First-principles data

Ni$_2$Fe$_2$Mn$_3$ (space group R3m) was studied in MEAM (force field), where its C$_{44}$ equals 42.92 GPa and its Poisson's ratio (Hill) equals 0.351.
Within r2SCAN+rVV10, HfSi4C3Ge2 (space group Imm2) is found to have a ρ of 5.389 g/cm3, a mean distance to the closest neighbouring atom of 2.012 Å, a unit-cell parameter a of 3.141 Å, a b-axis lattice constant of 3.308 Å, a unit-cell parameter c of 28.00 Å and a mean distance between the hafnium site and the 2 closest atoms of 2.142 Å.
C4H11NO2Te (space group Pmn21) was studied in r2SCAN+D3(BJ) (remark: doubtful: it relaxed to a cell whose proportions differ from the given one's by over 8%), where its average volume per atom equals 9 Å³/atom.
MnCa$_2$Br$_6$ (space group R$\bar{3}$) was studied in r2SCAN+rVV10 (remark: doubtful), where its electron effective mass m* equals 2.37 m₀.
Within PBEsol, AuPtO$_2$ (space group P2/m) is found to have a density of states N(E) averaged over approximately E$_F$ ± 0.2 eV of 0.418 states/eV per atom.
Within TM, SrHgAs (space group P-6m2) is found to have a formation energy per atom of -0.6 eV per atom.
Al$_2$Ga$_3$P$_4$Sb (space group Imm2) ((001) biaxial strain, ε$_∥$ = +4.5%, ε$_⊥$ = 0) was studied in HSE06, where its theoretical E$_{gap}$ equals 1.4 eV.
IrCo$_5$Ti$_6$ (space group Immm) (+2% [010] uniaxial strain, lateral dimensions fixed) was studied in PBEsol, where its magnetic moment per atom equals 0.4 μ_B/atom.
Within LDA, Al$_4$CoU (space group P$\bar{6}$2m) (ε_[0001] = +3%, uniaxial) is found to have a magnetic moment per atom of 0.2 μ_B/atom.
Rb2K2Ag2AsP (space group P1) (P1 order with 67% unlike pairs) was studied in PBEsol, where its theoretical E$_{gap}$ equals 1.1 eV.
Within HSE06+D3, C$_{10}$H$_6$Al$_2$F$_4$N$_4$ (space group C2/m) is found to have a mean distance between the aluminum site and the 4 closest atoms of 1.773 Å.
Within r2SCAN, Hg2SSe (space group Pmmn) (on the lattice of Cd2SSe) (remark: doubtful) is found to have a density of states N(E) averaged over approximately E$_F$ ± 0.2 eV of 0.419 states/eV per atom.
Within vdW-DF-cx, Zr$_4$Sr$_4$O$_{11}$ (space group Amm2) (remark: doubtful: it includes the strain energy of another functional's geometry) is found to have a formation energy per atom of -3.5 eV per atom.
Pd$_{12}$V$_2$AlTi (space group I4/mmm) was studied in PBEsol, where its density of states N(E) averaged over approximately E$_F$ ± 0.4 eV equals 0.703 states/eV per atom and its maximum atom-resolved spin moment equals 0.910 Bohr magnetons.
In the lab, BiIn (P4/nmm) shows a volume of 29.88 Å³/atom (diffraction). BiIn (space group P$\bar{6}$m2) was studied in r2SCAN, where its average volume per atom equals 30 Å³/atom.
BaCu4Se3 (space group Cmcm) (+1.5% biaxial strain in the (100) plane) was studied in PBEsol, where its average volume per atom equals 20 Å³/atom.